RbCuZrS3 (Cmcm), on the r2SCAN structure by DD-r²SCANH with spin-orbit coupling => computed minimum direct energy gap 1.71 eV; vs measured: band gap 1.44 eV (diffuse reflectance)
cubic iron germanide by RPBE => cell length a 4.703 Å; vs measured: a = 4.698 Å (B20, single crystal)
CuFeSe2 (P-42m) by BEEF-vdW (remark: in its own antiferromagnetic order) => net magnetization 0.0 μ_B/atom
diiron arsenide (P4/nmm) by vdW-DF2 => v_L 3.86 km/s, transverse acoustic velocity 1.81 km/s, Debye temperature θ_D 241 K; vs measured: Debye temperature 296 K (polycrystal, calorimetric, low-temperature specific heat)
α-beryllium bromide by r²SCAN+rVV10 => cell length a 5.492 Å, lattice constant b 10.362 Å, lattice constant c 5.520 Å; vs measured: a = 5.569, b = 10.405, c = 5.543 Å (diffraction, on the paper's own axes)
chalcopyrite AgInSe2 (I-42d) by HSEsol => V/N 27 Å3/atom; vs measured: volume 27.00 Å³/atom (diffraction)
GdPd3 (Pm-3m) by RPBE => cell length a 4.193 Å; vs measured: a = 4.085 Å (304 K, X-ray diffraction)
TlCl (Pm-3m) by PBE0 (remark: without LO-TO splitting) => highest phonon wavenumber at q = 0 (without LO–TO splitting) 27 cm-1; vs measured: zone-centre TO phonon 63.7 cm⁻¹ (single crystal, 298 K)
magnesium tetraboride (Pnma) by vdW-DF3-opt2 => formation energy per atom -0.1 eV atom⁻¹; vs measured: formation enthalpy -105.1 kJ/mol (298 K)
Cr3Si (Pm-3n) by revPBE => site-resolved spin magnetic moment of Cr 0.00 μB
rock-salt strontium telluride, based on the r²SCAN-rVV10 crystal structure by HSE06 => computed E_g 2.4 eV; vs measured: smallest direct gap 3.6 eV (optical spectroscopy)
TbPO4 (I41/amd) by r²SCAN+D3 (remark: without LO-TO splitting) => highest phonon wavenumber at q = 0 (without LO–TO splitting) 1062 cm-1; vs measured: highest zone-centre phonon 1048 cm⁻¹ (295 K, micro-Raman)
rock-salt strontium selenide by r²SCAN-L => cell length a 6.255 Å; vs measured: a = 6.23 Å (cF8)
crednerite CuMnO₂ by r2SCAN (remark: in its own antiferromagnetic order) => net magnetization 0.0 μ_B/atom
TlHgCl3 (Pnma) by r2SCAN => formation energy per atom -1.0 eV atom⁻¹
NaCl-type strontium sulfide by HSE06 => computed minimum direct energy gap 3.98 eV; vs measured: smallest direct gap 4.83 eV (NaCl type, single crystal, 2 K, direct gap at X point)
aluminum nitride by r²SCAN+rVV10 => frequency of the highest optical mode at Γ with LO–TO splitting 928 cm-1; vs measured: zone-centre LO phonon 912 cm⁻¹ (hexagonal, single crystal, E1, infrared spectroscopy)
LuCo₃ (R-3m) by BEEF-vdW => formation energy per atom -0.2 eV atom⁻¹
wurtzite cadmium selenide (P6₃mc) by B3LYP => V/N 30 Å3/atom; vs measured: volume 28.05 Å³/atom (diffraction)
Heusler Ru2HfSn (Fm-3m) by BEEF-vdW => cell length a 6.459 Å
PrB6 (Pm-3m) by revTPSS => cell length a 4.124 Å; vs measured: a = 4.134 Å (polycrystal)
columbite manganese niobate, crystal structure from r2SCAN with D4 dispersion by HSE06 (remark: on the structure from r²SCAN+D4, of the electrons alone, at long wavelengths) => refractive index 2.23, linear birefringence 0.105
Ta3N5 (Cmcm) by HSE06 (remark: the highest polar mode's) => zone-center TO phonon frequency 868 cm-1
scheelite-type BaWO4 (I41/a) by PBE+D3 (remark: the highest polar mode's) => zone-center TO phonon frequency 791 cm-1